{"compound": "trigonal arsenic triselenide", "space_group": "P-3m1", "system": "2D sheet, 3 ML", "method": "rVV10", "computed min. direct gap [eV]": 0.499, "experiment": "bulk As2Se3 (phase not stated): smallest direct gap = 2.0 eV (single crystal, 300 K, optical absorption)"}
{"compound": "hexagonal KCuTe", "space_group": "P-6m2", "system": "(11-20) surface, slab thickness = 15.4 Å", "method": "PBEsol", "computed min. direct gap [eV]": 1.105}
{"compound": "orthorhombic KCO2H", "space_group": "Cmcm", "system": "(100) surface, slab thickness = 11.7 Å", "method": "r2SCAN", "computed min. direct gap [eV]": 4.765}
{"compound": "trigonal CsKZn2As2", "space_group": "P-3m1", "system": "(11-20) surface, slab thickness = 4.2 Å", "method": "HSE12", "computed min. direct gap [eV]": 2.045}
{"compound": "Cd4ZnS4Se", "space_group": "Imm2", "system": "(010) surface, 6.1 Å film", "method": "HSE03+SOC", "computed min. direct gap [eV]": 2.244}
{"compound": "orthorhombic CsPdCl3", "space_group": "Ibam", "system": "(010) surface, slab thickness = 13.6 Å", "method": "PBEsol", "computed min. direct gap [eV]": 1.537}
{"compound": "trigonal SrMg2P2", "space_group": "P-3m1", "system": "(11-20) surface, slab thickness = 8.6 Å", "method": "PBEsol", "computed min. direct gap [eV]": 1.530}
{"compound": "trigonal BaRu2O6", "space_group": "P-31m", "system": "(11-20) surface, slab thickness = 5.3 Å", "method": "PBEsol", "computed min. direct gap [eV]": 0.366}
{"compound": "monoclinic AuInTe2", "space_group": "P21", "method": "HSE06", "remark": "doubtful", "computed min. direct gap [eV]": 0.891}
{"compound": "ThCu2P2", "space_group": "P-3m1", "system": "(11-20) surface, 5.9 Å film", "method": "HSE12s", "computed min. direct gap [eV]": 0.740}
{"compound": "CdZn4Se2Te3", "space_group": "R3m", "method": "HSE06", "computed min. direct gap [eV]": 1.104}
{"compound": "trigonal Y2ScN3", "space_group": "P-3m1", "system": "(11-20) surface, slab thickness = 6.7 Å", "method": "HSEsol", "computed min. direct gap [eV]": 1.996}
{"compound": "rhombohedral CaPS3", "space_group": "R-3", "system": "2D sheet, 2 ML", "method": "HISS", "computed min. direct gap [eV]": 4.457, "hole eff. mass (directional harmonic avg.) [m0]": 2.501}
{"compound": "Ag2CdP2S6", "space_group": "C2/c", "method": "HSE03", "computed min. direct gap [eV]": 2.763, "hole eff. mass (directional harmonic avg.) [m0]": 1.112, "experiment": "band gap = 2.49 eV (298 K, diffuse reflectance)"}
{"compound": "monoclinic Ga3TeSeS", "space_group": "Cm", "system": "2D sheet, 2 ML", "method": "HSE06+D3", "computed min. direct gap [eV]": 2.047}
{"compound": "monoclinic GaAl2N3", "space_group": "Cc", "system": "(010) surface, slab thickness = 9.4 Å", "method": "r2SCAN+rVV10+SOC", "computed min. direct gap [eV]": 2.881, "experiment": "GaAl2N3 (alloy, P63mc): band gap = 4.87 eV (film, optical transmittance and reflectance)"}
{"compound": "monoclinic scandium vanadate", "space_group": "P2/c", "system": "(010) surface, slab thickness = 5.2 Å", "method": "r2SCAN", "computed min. direct gap [eV]": 3.192, "experiment": "bulk ScVO4 (I41/amd): optical gap = 3.49 eV (77 K, lowest band of the luminescence excitation spectrum)"}
{"compound": "triclinic ZnBi2F12", "space_group": "P-1", "system": "2D sheet, layer number N = 1", "method": "HISS+SOC", "computed min. direct gap [eV]": 5.440}
{"compound": "monoclinic Rb2CaZn2Se4", "space_group": "C2/m", "system": "(010) surface, slab thickness = 4.1 Å", "method": "HISS", "computed min. direct gap [eV]": 3.454}
{"compound": "rhombohedral cesium strontium bromide", "space_group": "R3c", "system": "(11-20) surface, slab thickness = 8.4 Å", "method": "HSE06", "computed min. direct gap [eV]": 5.376}
{"compound": "hexagonal Sr2Au2PAs", "space_group": "P-6m2", "system": "(11-20) surface, slab thickness = 11.0 Å", "method": "r2SCAN+SOC", "computed min. direct gap [eV]": 0.213}
{"compound": "CaGeO3", "space_group": "R-3", "system": "(11-20) surface, 10.3 Å film", "method": "HSE06", "computed min. direct gap [eV]": 4.811}
{"compound": "MgCN2", "space_group": "R-3m", "system": "(10-10) surface, 5.6 Å film", "method": "HISS", "remark": "doubtful: the cells may differ in a second way, such as a distortion that only some of them made, so their differences needn't come from the stated change", "computed min. direct gap [eV]": 3.161}
{"compound": "orthorhombic CdZn2S3", "space_group": "Imm2", "system": "(100) surface, slab thickness = 5.8 Å", "method": "HISS", "computed min. direct gap [eV]": 3.687}